First-principles data

| Crystal | Symmetry | Case | Functional | Remark | Result | measured |
|---|---|---|---|---|---|---|
| La2ZnPtO6 | R-3 | - | vdW-DF-cx | doubtful: it includes the strain energy of another functional's geometry | enthalpy of formation -2.42 eV atom⁻¹ | - |
| Cr$_{2}$GaNaO$_{8}$ | C2/m | (100) biaxial strain, ε = +2.4% | r2SCAN meta-GGA | - | effective mass of electrons 2.42 m₀ | - |
| BaSrAl4S8 | C222 | +2% biaxial strain in the (100) plane, other dimensions held | TPSSh | - | calculated E$_{g}$ (direct) 4.857 eV | - |
| SnHfSe$_{4}$ | P$\bar{3}$m1 | +2% (0001) biaxial strain, out-of-plane dimension fixed | optB88-vdW | - | calculated E$_{g}$ (direct) 1.026 eV | - |
| Pt$_{2}$HfNbS$_{8}$ | C2/m | - | MS1 | doubtful: it includes the strain energy of another functional's geometry | enthalpy of formation -0.81 eV atom⁻¹ | - |
| Ge$_{6}$S$_{3}$Se$_{2}$Te | Cm | (001) biaxial strain, ε = +1.2% | PET-OMAD-S (machine-learned potential) | - | cell volume per atom 22.0 Å³ per atom | - |
| InHgTeI | P3m1 | +1.6% (0001) biaxial strain, out-of-plane dimension fixed | MGGAC | - | calculated E$_{g}$ (direct) 1.543 eV | - |
| CuPdZr$_{2}$ | P4/mmm | - | r2SCAN meta-GGA | - | cell volume per atom 17.9 Å³ per atom | - |
| C$_{30}$H$_{12}$O$_{4}$ | P$\bar{1}$ | external pressure of 8 GPa | rVV10 | - | lattice constant a 8.323 Å; b lattice parameter 8.957 Å; unit-cell parameter c 11.04 Å; theoretical density 2.055 g cm⁻³; mean NN distance 1.215 Å; smallest first-neighbour distance of carbon 1.075 Å | C30H12O4 (P-1): a = 8.91, b = 9.404, c = 11.968 Å (single crystal, 100 K, synchrotron single-crystal X-ray diffraction, on the paper's own axes) |
| orthorhombic CrB | - | - | DFT (PBEsol) | - | density of electronic states g(E) within roughly 0.2 eV on either side of the Fermi level 0.669 states/eV per atom; mean Fermi speed 3.396 10⁵ m/s | - |
| NiNb$_{5}$ | P4/mmm | - | DFT-LDA | - | density of electronic states g(E) within roughly 0.2 eV on either side of the Fermi level 1.219 states/eV per atom | - |
| ordered Ba$_{0.5}$Sr$_{0.5}$O$_{2}$ | C2/m | external pressure of 4 GPa | r2SCAN meta-GGA | - | calculated E$_{g}$ (direct) 3.154 eV | - |
| La$_{4}$Ba$_{3}$O$_{9}$ | R3 | - | DFT (PBEsol) | - | effective mass of electrons 0.56 m₀ | - |
| Mo$_{3}$Cr$_{3}$Si$_{2}$ | R$\bar{3}$ | -1% uniaxial strain parallel to [1$\bar{1}$00] | r2SCAN meta-GGA | - | density of electronic states g(E) within roughly 0.4 eV on either side of the Fermi level 0.588 states/eV per atom; E(ε) − E(0) 1.434 meV/atom; uniaxial stress σ (positive in tension) -3.544 GPa | - |
| AlGa$_{2}$In$_{4}$As$_{7}$ | C2 | (001) biaxial strain, ε = +0.8% | r2SCAN meta-GGA | - | E(ε) − E(0) 1.150 meV/atom; avg. in-plane stress (+ = tension) 0.906 GPa | - |
| BiLuO$_{2}$ | R$\bar{3}$m | - | rMS-RPBEl | doubtful: it includes the strain energy of another functional's geometry | enthalpy of formation -2.22 eV atom⁻¹ | - |
| ordered CdSe$_{0.2}$Te$_{0.8}$ | I$\bar{4}$m2 | - | SevenNet-l3i5 (machine-learned potential) | - | enthalpy of formation -0.50 eV atom⁻¹ | - |
| Au$_{3}$Cr$_{5}$ | P4/mmm | - | MACE-MPA-0 (machine-learned potential) | without LO-TO splitting | highest phonon wavenumber at q = 0 (without LO–TO splitting) 178 cm^-1 | - |
| pyrite-type PtN$_{2}$ | - | (001) biaxial strain, ε = +1.6% | HSE06 hybrid DFT | - | effective mass of electrons 0.56 m₀ | - |
| FeRu4In5 | P4/mmm | on the lattice of FeCo4In5 | PBEsol+DMFT | - | largest lasting magnetic moment of any d shell in the paramagnetic regime 1.509 Bohr magnetons; largest instantaneous d-shell magnetic moment 2.142 Bohr magnetons; quasiparticle mass enhancement 2.162 | - |
| Li$_{3}$NiBa$_{2}$Si$_{2}$ | P3m1 | - | DFT (PBEsol) | without LO-TO splitting | highest phonon wavenumber at q = 0 (without LO–TO splitting) 468 cm^-1 | - |
| Co$_{3}$Sr$_{2}$BaO$_{6}$ | C2 | - | HSE06 hybrid DFT | - | highest spin magnetic moment among all atomic sites 2.554 Bohr magnetons | - |
| LTO NiLa$_{2}$O$_{4}$ | - | external pressure of 10 GPa | DFT (PBEsol) | - | lattice constant a 5.222 Å; b lattice parameter 12.57 Å; unit-cell parameter c 5.222 Å; theoretical density 7.760 g cm⁻³; mean NN distance 2.095 Å; smallest first-neighbour distance of oxygen 1.846 Å | NiLa2O4 (Cmce): a = 5.442, b = 12.49, c = 5.536 Å (diffraction, on the paper's own axes); NiLa2O4 (Fmmm) at ambient pressure: density = 7.02 g/cm³ (powder, 298 K, from literature cell parameters, X-ray density) |
| Ge2H4O2SSe | Pc | at 4 GPa | RS-DDH | - | calculated energy gap 3.85 eV | - |
| NaSrSb | P63/mmc | - | DFT (PBEsol) | without LO-TO splitting | highest phonon wavenumber at q = 0 (without LO–TO splitting) 171 cm^-1 | - |
| SrPbSTe | R3m | - | PET-MAD-S 1.6+D3(BJ) (machine-learned potential) | - | frequency of the lowest Γ-point optical mode (negative values denote imaginary frequencies) 53.77 cm^-1 | - |
| Co | Fm-3m | - | vdW-DF-cx | - | cell volume per atom 10.4 Å³ per atom | volume = 11.17 Å³/atom (diffraction) |
| Al$_{2}$Ga$_{5}$Sb$_{7}$ | I$\bar{4}$m2 | - | PET-MAD-S 1.6+D3(BJ) (machine-learned potential) | - | enthalpy of formation -0.22 eV atom⁻¹ | - |
| Cu$_{5}$Ir$_{2}$Ni | Pmmm | - | PET-OMat-S (machine-learned potential) | - | enthalpy of formation 0.10 eV atom⁻¹ | - |
| Cu2CdSnTe4 | P1 | - | PET-OMAD-S (machine-learned potential) | - | cell volume per atom 29.6 Å³ per atom | - |
| NiCo$_{2}$HfSi$_{5}$ | P3m1 | +1.6% uniaxial strain parallel to [0001] | SOGGA | - | cell volume per atom 13.7 Å³ per atom | - |
| hcp Sn | P63/mmc | - | MACE-MPA-0 (machine-learned potential) | - | bulk modulus B$_{0}$ 47 GPa | Sn (I41/amd): bulk modulus = 53 GPa |